When the (110) face of tetragonal YScInN3 in I4mm, tetragonal (7.1 Å film) is calculated with PBE, the ionization potential (IP) is 3.72 eV.
When rhombohedral Ag in R-3m, rhombohedral is calculated with PBEsol, the mean atomic volume is 16.7 Å^3/atom. When Ag (Fm-3m) is measured, the volume is 17.05 Å³/atom (293 K, diffraction).